Simulation summary

- SnPbTe₂ (R3̄m): PBE mean atomic volume 34 A^3/atom
- NbP (I4₁md): PBEsol mean atomic volume 16 A^3/atom
- SnInNiMn (F4̄3m): AM05 mean atomic volume 17 A^3/atom
- AlGaInP₃ (C222₁): MACE-MPA-0+D3(BJ) (machine-learned potential) mean atomic volume 22 A^3/atom
- KRbO (P4/nmm): PBEsol mean atomic volume 24 A^3/atom
- ZnZr (Pm3̄m): optB88-vdW mean atomic volume 19 A^3/atom [observed: volume = 18.56 Å³/atom (diffraction)]
- Sc2HgS2Te2 (R3m): PBE+D3(BJ) mean atomic volume 28 A^3/atom
- CuAl₂ (P3̄m1): PBEsol mean atomic volume 14 A^3/atom [observed: CuAl2 (I4/mcm): volume = 14.96 Å³/atom (diffraction)]
- L1₁-ordered CuPt: PBE mean atomic volume 14 A^3/atom
- CoCuAl5 (Cm), -1.2% uniaxial strain along [010]: PBEsol mean atomic volume 14 A^3/atom
- cubic perovskite CaCsBr₃ (Pm3̄m): PBEsol mean atomic volume 36 A^3/atom
- Cu2ZnTiSe4 (I-42m), at 4 GPa: r2SCAN mean atomic volume 21 A^3/atom
- ordered Mg₀.₆Cd₀.₄O (R3̄m): PBEsol mean atomic volume 11 A^3/atom
- L12 LiAu₃: PBEsol mean atomic volume 16 A^3/atom [observed: volume = 15.68 Å³/atom (diffraction)]
- BaCaSn2O6 (P4/mmm): SevenNet-0 (machine-learned potential) mean atomic volume 14 A^3/atom
- CoRuSi₂ (P4/mmm), at 3 GPa: MACE-MPA-0 (machine-learned potential) mean atomic volume 11 A^3/atom
- ordered GaP₀.₂₅As₀.₇₅ (Pm), at 1 GPa: PET-OMAD-S+D3(BJ) (machine-learned potential) mean atomic volume 21 A^3/atom
- Ba2HgZnO4 (P4/mmm): MACE-MPA-0 (machine-learned potential) mean atomic volume 19 A^3/atom
- MnTaB₄ (P6₃mc), magnetic moments reversed on every other (0001) plane: PBEsol mean atomic volume 9 A^3/atom
- NiPt₂Fe (Pmmm), +1.2% strain applied along the [001] axis: MACE-MPA-0 (machine-learned potential) mean atomic volume 14 A^3/atom
- AlBN2 (P-6m2): r2SCAN+rVV10 mean atomic volume 12 A^3/atom
- GaCuSe₂ (Pmn2₁), biaxially strained by +1% in the (100) plane: LDA mean atomic volume 21 A^3/atom [observed: unstrained GaCuSe2 (I-42d): volume = 21.76 Å³/atom (293 K, diffraction)]
- FeMnB₈ (P2/m), -3% strain applied along the [001] axis: PET-OMat-S (machine-learned potential) mean atomic volume 7 A^3/atom
- Pb4SiC3 (P3m1): rev-vdW-DF2 mean atomic volume 21 A^3/atom